r2SCAN predicts that SrAg2Si2 in I4/mmm has a V/N of 20.2 A^3/atom. Experiment gives it a volume of 20.11 Å³/atom (diffraction). r2SCAN predicts that a (010) slab of orthorhombic Br1 Cl1 Tl1 in Fmm2 has a valence band maximum below the vacuum level of 7.20 eV. Boltzmann equation in the hybrid HSE06, with In's mass set to 45 gives In2Si2O7 in C2/m (temperature: 300, grain: 20, mass of: In, mass: 45.0) a mean LTC at room temperature and 20 nm grain size from BTE calculations with the HSE06 hybrid functional after changing one element's atomic mass of 4.44 W/(m·K). r2SCAN gives trirutile Bi2MgO6 a r2SCAN-BTE phonon thermal conductivity at room temperature, maximised over all directions of 13.79 W/(m·K). ensemble Monte Carlo (on r2SCAN's valleys corrected by HSE06) gives tetragonal ordered Mg0.4Cd0.2Zn0.4Te in I-4m2 a percentage fall in electron velocity from its maximum on doubling the field of 31 %, a maximum of the electron velocity–field curve of 1.48 10⁷ cm/s, a field E at which electron vd reaches 90% of v_max of 20 kV/cm, a longitudinal electron mobility (∥ E, Monte Carlo) of 810 cm² V⁻¹ s⁻¹, a field E_peak of maximum electron drift velocity of 27 kV/cm and a mean electron energy ⟨E⟩ (F = 100 kV/cm) of 0.647 eV. r2SCAN predicts that Li2TiF6 in P42/mnm has a r2SCAN-BTE phonon thermal conductivity at room temperature, maximised over all directions of 3.07 W/(m·K). Boltzmann equation in r2SCAN+rVV10 predicts that AgCdAlTe3 in Cm has an off-diagonal share of the lattice thermal conductivity at room temperature from r2SCAN Boltzmann transport of 3.58 %, a ratio of κL in the most conductive direction to that in the least conductive at room temperature (Boltzmann transport, r²SCAN) of 1.32, a smallest principal value of the lattice thermal conductivity tensor at room temperature from the Boltzmann transport equation with r²SCAN of 1.55 W/(m·K), a mean phonon Γ/ω at room temperature (r2SCAN BTE) of 3.27 % and a r2SCAN BTE lattice thermal conductivity at room temperature, averaged over x, y and z of 1.74 W/(m·K). r2SCAN predicts that TcCo2In4 in P4/mmm has a ρ of 8.96 g/cm^3, a formation energy with respect to competing phases of 191 meV atom⁻¹, a cohesive energy Ec of 3.50 eV per atom and a D(EF) of 0.50 per eV per atom. HSE06 predicts that orthorhombic Ge1 O8 Ti3 in C222 has a calculated Eg of 4.05 eV. HSE06 predicts that defect chalcopyrite Hg2SnSe4 has a net spin moment of 0.00 μ_B/atom. PBEsol+DMFT at 600 K with no U on the anions predicts that trigonal Bi1 Co2 O6 in P-31m has a DMFT-calculated visible light transmission (VLT) through a 10 nm metal layer of 46 %, a DMFT optical conductivity integrated up to 0.5 eV, normalized to the band-structure value of 81 %, a DMFT solar absorptance of a flat surface of 59.1 %, an α(5000 nm) from DMFT of 19.8 per μm, a R(5000 nm) from DMFT of 79 % and a paramagnetic gap from the DMFT optics calculation of 0.0 eV. r2SCAN+U gives hexagonal Mg2 O8 Sn3 in P63mc an enthalpy of formation of -2.24 eV per atom. r2SCAN predicts that monoclinic Cu10 In7 in C2/m has a net spin moment of 0.00 μ_B/atom. r2SCAN, from the Fermi surface gives half-Heusler MgNiSb in F-43m an average unscreened plasma frequency of 5.92 eV. r2SCAN gives monoclinic Ba1 Ca5 O6 in C2/m a r2SCAN-BTE phonon thermal conductivity at room temperature, maximised over all directions of 3.33 W/(m·K). r2SCAN, with independent particles predicts that Tb2RhIr in Fm-3m has an extinction coefficient k of the film at 193 nm of 2.20, a film refractive index at 193 nm of 1.78 and a film thickness required to reach an optical density of 3 at 193 nm of 49 nm. Ziman's formula (on r2SCAN's electron-phonon coupling, with PBEsol's spin-orbit correction) gives tetragonal Bi1 In4 Se3 in I4/mmm a d ln ρe-ph/dT at room temperature (r2SCAN, SOC-corrected where applicable) of 0.341 % per K. r2SCAN gives monoclinic Au4 Ga7 Y3 in C2/m an enthalpy of formation of -0.68 eV per atom. r2SCAN predicts that monoclinic Cs1 Ru1 Se2 in C2/c has a calculated Eg^dir of 0.48 eV. Boltzmann equation in r2SCAN+rVV10 predicts that tetragonal Bi2 Si1 Zn1 in I-42d (remark: without scattering by electrons; metallic, and in good metals electrons carry most of the heat; the lattice part leaves out scattering by electrons, so may be too high) has a ratio of κL in the most conductive direction to that in the least conductive at room temperature (Boltzmann transport, r²SCAN) of 1.07, a smallest principal value of the lattice thermal conductivity tensor at room temperature from the Boltzmann transport equation with r²SCAN of 8.23 W/(m·K) and a r2SCAN BTE lattice thermal conductivity at room temperature, averaged over x, y and z of 8.62 W/(m·K). r2SCAN, with independent particles predicts that rhombohedral Bi3 Se2 Te2 in R-3m has an extinction coefficient k of the film at 193 nm of 1.04 and a film refractive index at 193 nm of 0.85. r2SCAN predicts that Pt2Al3 in P-3m1 has a spin polarization of the current (negative for minority spin) of 0.00 %, a minimum plasma frequency over all directions of 4.29 eV, a ħω_p (largest principal component) of 6.06 eV, a ρ0λ of 17.3 10⁻¹⁶ Ω m², a resistivity–mean free path product along the most favorable axis of 14.4 10⁻¹⁶ Ω m² and a ρλ along the worst axis of 28.8 10⁻¹⁶ Ω m². HISS gives Ga3SiCN3 in Pm a HISS-predicted energy gap of 4.65 eV and a calculated difference between the lowest direct and fundamental band gaps (E_dir − Eg) in HISS of 0.00 eV. r2SCAN+U+rVV10 predicts that triclinic Ca2 Cu1 O8 P2 in P-1 (remark: the magnetic order is undecided) has a net spin moment of 0.08 μ_B/atom. Boltzmann equation in r2SCAN+rVV10, with Sb's mass set to 74.9 gives CdGa4Sb4S in R3m (temperature: 300, mass of: Sb, mass: 74.9) a share of κ_lat due to interband phonon tunnelling at room temperature (r2SCAN, Boltzmann equation, mass substitution on one element) of 1.08 %, a 4-phonon to total scattering rate ratio τ_4ph⁻¹/τ_tot⁻¹ for heat-carrying modes with one element's mass rescaled (phonon BTE, r2SCAN, 300 K) of 16.3 %, a κ-weighted median phonon MFP at room temperature with mass substitution on one element (Boltzmann transport, r2SCAN meta-GGA) of 101.0 nm, a κph,a (300 K, r2SCAN BTE, modified mass for one atomic species) of 13.45 W/(m·K), a κl,b (300 K, BTE, r2SCAN, mass substitution on one element) of 13.45 W/(m·K) and a r²SCAN Boltzmann transport lattice thermal conductivity κ_lat along c at room temperature with an artificial mass for one element of 7.77 W/(m·K). r2SCAN gives orthorhombic Al1 Ge3 Tb2 in Pnma a ρ of 7.37 g/cm^3, a formation energy with respect to competing phases of 3 meV atom⁻¹ and a D(EF) of 0.36 per eV per atom. r2SCAN+rVV10 gives a (110) slab of orthorhombic Be2 Se3 Zn1 in Cmc21 a valence band maximum below the vacuum level of 6.16 eV. r2SCAN predicts that rock-salt ZrC in Fm-3m has a room-temperature resistivity of 18.2 μΩ·cm. In the lab, it shows a resistivity of 68 μΩ cm. G0W0 from r2SCAN gives rhombohedral S2 Sc3 in R-3m (start: r²SCAN) a G0W0 electron lifetime at 2 eV of 3.5 fs, an electron IMFP at 2 eV (G0W0) of 1.0 nm, a quasihole lifetime at 2 eV from one-shot GW of 1.3 fs, a G0W0 hole inelastic mean free path at 2 eV of 0.3 nm and an electron IMFP at 5 eV (G0W0) of 0.4 nm. r2SCAN predicts that Ga2Sn2S5 in Pna21 has a net spin moment of 0.00 μ_B/atom. HSE06 predicts that Hf2ZrSiO8 in I-42m has a highest zone-centre vibrational wavenumber from HSE06, excluding the LO shift of 856 cm⁻¹, a HSE06 integrated intensity of the strongest infrared band of 3823 km/mol per formula unit, a summed intensity of all IR-active modes per unit volume with the HSE06 hybrid functional of 97.70 km/mol per Å³, a fraction of the total IR intensity in the strongest line (HSE06) of 31 % and a ν (strongest IR line, HSE06) of 604 cm⁻¹. r2SCAN+U gives MgFeCr4O8 in F-43m (remark: the magnetic order is undecided) a net spin moment of 0.14 μ_B/atom.